Calculated properties

Sc6O3N2 (C2/m) / SevenNet-l3i5 (machine-learned potential) / V/N: 12.5 Å3/atom
ordered MnAl0.5In0.5 (P4/mmm) / DFT (LDA) / V/N: 14.0 Å3/atom
FeIr3 (Pm-3m) / DFT-r2SCAN / V/N: 13.8 Å3/atom
CdCuMg2O4 (Pmm2) / r²SCAN+rVV10 / E_onset (α = 10 μm⁻¹): 2.953 eV / reflectivity at 589 nm: 15.84 % / index of refraction at 589 nm: 2.319 / optical constant k at λ = 589 nm: 0.076 / index of refraction at 193 nm: 1.722 / optical constant k at λ = 193 nm: 1.059
Mo2Co2Al (Immm), on the lattice of Ti2Co2Al / DFT-r2SCAN / density of states within about 0.2 eV of the Fermi energy: 0.905 states/eV per atom
hexagonal USi2 / DFT-HSE06 / net spin moment: 0.86 Bohr magnetons per atom
LaRu12B6 (R-3m) / MACE-MPA-0 (machine-learned potential) / E_f: -0.20 eV/atom
MoWCoNi2Si4 (C2), C2 order with 0% unlike pairs / DFT-r2SCAN / mass per unit volume: 7.551 g/cc / average nearest-neighbor distance: 2.326 Å / a-axis lattice constant: 6.686 Å / b lattice parameter: 12.16 Å / c: 6.689 Å / lattice parameter β (conventional cell): 113.2 deg
SnHfBr6 (C2/m) / rev-vdW-DF2 (remark: doubtful) / conduction-band effective mass: 0.61 m_e
In6GaBi (P4/mmm), +3% biaxial strain in the (100) plane / DFT-PBEsol (remark: doubtful) / elastic strain energy: 5.376 meV/atom
Ru7Ni3 (C2/m) / DFT-PBEsol / density of states within about 0.2 eV of the Fermi energy: 1.231 states/eV per atom
In2AlSb3 (Cm) / DFT-PBEsol (remark: doubtful: the gap is so narrow that the bands may be inverted) / conduction-band effective mass: 0.02 m_e
RhPd2Pt2 (C2/m) / MACE-MPA-0 (machine-learned potential) / bulk modulus B_0: 210 GPa
AlBiO3 (C2/m), on the lattice of ScBiO3 / N12 / computed smallest valence-to-conduction band gap at the same k-point: 3.368 eV
HfMo2S8 (C2/m) / r²SCAN+rVV10 / average Hf-site bond length (6 nearest neighbors): 2.504 Å
GeHf6C6Sn (R3m) / DFT-r2SCAN / density of states within about 0.4 eV of the Fermi energy: 0.194 states/eV per atom
Li4Ag (I4/m), on the lattice of Au4Ag / DFT-r2SCAN / average nearest-neighbor distance: 2.847 Å / average Li-site bond length (12 nearest neighbors): 2.922 Å
Sc3CoPt2 (P4/mmm), +0.75% biaxial strain in the (001) plane / OFR2 / computed bandgap energy: 0.00 eV
SrCaPd2Ga4Si2 (C2) / rev-vdW-DF2 (remark: doubtful: it includes the strain energy of another functional's geometry) / E_f: -0.57 eV/atom
Ge3Si3C4 (R3m) / GFN1-xTB (tight binding) (remark: doubtful: it relaxed to a cell whose proportions differ from the given one's by over 8%) / V/N: 14.4 Å3/atom
C4H5F3O3 (P-1), at 3 GPa / HSE06+D3 / longest C bond length in the first coordination shell: 1.531 Å / volumetric strain: -12.86 %
B1 YN / GW (G0W0@r²SCAN) / computed smallest valence-to-conduction band gap at the same k-point: 1.268 eV; vs experiment: smallest direct gap 1.45 eV (powder, optical absorption edge)
β-Si3N4 (P63/m), -1.6% uniaxial strain along [0001] / GFN1-xTB (tight binding) / V/N: 11.2 Å3/atom; vs experiment: unstrained Si3N4 (P63/m): volume 10.40 Å³/atom (295 K, diffraction)
Li2TaBiO6 (R3), +4.5% shear strain between [0001] and [11-20] / DFT-PBEsol / median of the optical transition energies: 5.455 eV / elastic strain energy: 6.576 meV/atom / shear stress τ: 4.236 GPa
Bi2WO6 (C2/m) / DFT-HSE06 / computed bandgap energy: 3.10 eV
CsHgN3O6 (R3) / AM05 (remark: doubtful) / harmonic average of the effective mass of holes over crystal directions: 1.282 m_e
Na2YScTe4 (P2/m) / DFT-PBEsol / computed smallest valence-to-conduction band gap at the same k-point: 0.733 eV
Fe4CoAl2 (R-3m) / MACE-MPA-0 (machine-learned potential) (remark: without LO-TO splitting) / highest-frequency Γ mode without LO–TO splitting: 314 1/cm
cubic K2TeCl6 / PET-OMAD-S (machine-learned potential) / V/N: 28.6 Å3/atom; vs experiment: volume 28.96 Å³/atom (diffraction)
WCo2Pt (P4/mmm) / r²SCAN-L / average electron speed at the Fermi level: 2.125 10⁵ m/s
Zn4SiGe3As8 (C2) / DFT-r2SCAN / V/N: 22.4 Å3/atom
InGaAl3Sb5 (R3m), -1.5% biaxial strain in the (0001) plane / DFT-HSE06 / a-axis lattice constant: 4.348 Å / c: 54.44 Å / mass per unit volume: 4.886 g/cc / average nearest-neighbor distance: 2.669 Å / minimum first-shell coordination distance d_min of In: 2.745 Å / longest In bond length in the first coordination shell: 2.817 Å